Computed values

orthorhombic In₂W₂PC (Amm2) was studied in PBE+D3(BJ), where its unit-cell parameter a equals 3.027 Å, its unit-cell edge length b equals 3.003 Å, its lattice parameter c equals 21.97 Å, its calculated density equals 10.65 g/cm3 and its ⟨dNN⟩ equals 2.427 Å. monoclinic ordered In₀.₂₅Ga₀.₂₅Al₀.₅P (Cm) (-1.5% (001) biaxial strain) was studied in DFT-PBEsol, where its unit-cell parameter a equals 12.85 Å, its unit-cell edge length b equals 3.874 Å, its lattice parameter c equals 6.879 Å, its calculated density equals 3.560 g/cm3, its ⟨dNN⟩ equals 2.363 Å and its smallest first-neighbour distance of gallium equals 2.331 Å. ZrCd3 (Pm-3m) was studied in DFT-PBEsol, where its unit-cell parameter a equals 4.344 Å, its calculated density equals 8.681 g/cm3 and its ⟨dNN⟩ equals 3.071 Å. Within DFT-PBEsol, monoclinic GeSn₂N₄ (P2₁/m) (+2% strain applied along the [001] axis) is found to have a unit-cell parameter a of 8.492 Å, a unit-cell edge length b of 3.300 Å, a lattice parameter c of 8.778 Å, a calculated density of 5.699 g/cm3, a ⟨dNN⟩ of 1.925 Å and a smallest first-neighbour distance of nitrogen of 1.834 Å. cubic ZrOSe (F4̄3m) was studied in DFT-PBEsol, where its unit-cell parameter a equals 5.928 Å, its calculated density equals 5.937 g/cm3 and its ⟨dNN⟩ equals 2.567 Å. Within DFT-PBE, CuPt-ordered Ga₀.₅Al₀.₅As (R3m) (-1.5% strain applied along the [0001] axis) is found to have a unit-cell parameter a of 4.080 Å, a lattice parameter c of 19.62 Å, a calculated density of 4.343 g/cm3, a ⟨dNN⟩ of 2.472 Å, a smallest first-neighbour distance of arsenic of 2.463 Å and a longest As bond length in the first coordination shell of 2.493 Å. trigonal Cd₃PSb (P3m1) (at 2 GPa) was studied in DFT-PBEsol, where its unit-cell parameter a equals 4.277 Å, its lattice parameter c equals 7.222 Å, its calculated density equals 7.112 g/cm3, its ⟨dNN⟩ equals 2.734 Å and its mean distance between the Cd site and its first-shell neighbors equals 2.824 Å. Within DFT-PBEsol, Ca2VN3 (C2/c) is found to have a unit-cell parameter a of 5.542 Å, a unit-cell edge length b of 10.32 Å, a lattice parameter c of 11.50 Å, a calculated density of 3.499 g/cm3, a ⟨dNN⟩ of 1.986 Å and a lattice angle β of the conventional cell of 92.23 degrees. When Ca2VN3 (C2/c) is measured, a = 5.595, b = 10.41, c = 11.622 Å (powder, 293 K, diffraction, on the paper's own axes). Within DFT-PBE, orthorhombic MoNb₂Ta₂C₅ (Imm2) is found to have a unit-cell parameter a of 3.152 Å, a unit-cell edge length b of 4.457 Å, a lattice parameter c of 15.78 Å, a calculated density of 10.54 g/cm3 and a ⟨dNN⟩ of 2.220 Å. monoclinic MnSbO₃ (C2/m) was studied in PBE+U, where its unit-cell parameter a equals 17.72 Å, its unit-cell edge length b equals 8.061 Å, its lattice parameter c equals 5.643 Å and its lattice angle β of the conventional cell equals 108.0 degrees. Within DFT-PBE, Lu4ErV2B7 (Cmmm) is found to have a unit-cell parameter a of 8.361 Å, a unit-cell edge length b of 14.68 Å and a lattice parameter c of 3.519 Å. monoclinic NbTa₅N₃ (Cm) (-1% (001) biaxial strain) was studied in DFT (r2SCAN), where its unit-cell parameter a equals 5.234 Å, its unit-cell edge length b equals 9.084 Å, its lattice parameter c equals 4.983 Å, its calculated density equals 14.57 g/cm3, its ⟨dNN⟩ equals 2.139 Å and its smallest first-neighbour distance of nitrogen equals 2.133 Å. Within rev-vdW-DF2, orthorhombic ordered SnS₀.₇₅Se₀.₂₅ (Imm2) (-1% strain applied along the [100] axis) is found to have a unit-cell parameter a of 4.091 Å, a unit-cell edge length b of 8.333 Å, a lattice parameter c of 11.59 Å, a calculated density of 5.464 g/cm3, a ⟨dNN⟩ of 2.641 Å and a smallest first-neighbour distance of sulfur of 2.607 Å. Within DFT-PBE, trigonal PtPdAsI (P3m1) is found to have a unit-cell parameter a of 3.880 Å, a calculated density of 9.594 g/cm3 and a ⟨dNN⟩ of 2.700 Å. tetragonal Co₃Fe₂ (I4/mmm) was studied in DFT-PBE, where its unit-cell parameter a equals 2.835 Å, its lattice parameter c equals 14.16 Å, its calculated density equals 8.420 g/cm3 and its ⟨dNN⟩ equals 2.432 Å. Within DFT-PBEsol, monoclinic Ga₂In₄P₃Sb₃ (Cm) is found to have a unit-cell parameter a of 14.08 Å, a unit-cell edge length b of 4.278 Å, a lattice parameter c of 12.16 Å, a calculated density of 5.285 g/cm3, a ⟨dNN⟩ of 2.531 Å and a lattice angle β of the conventional cell of 114.9 degrees.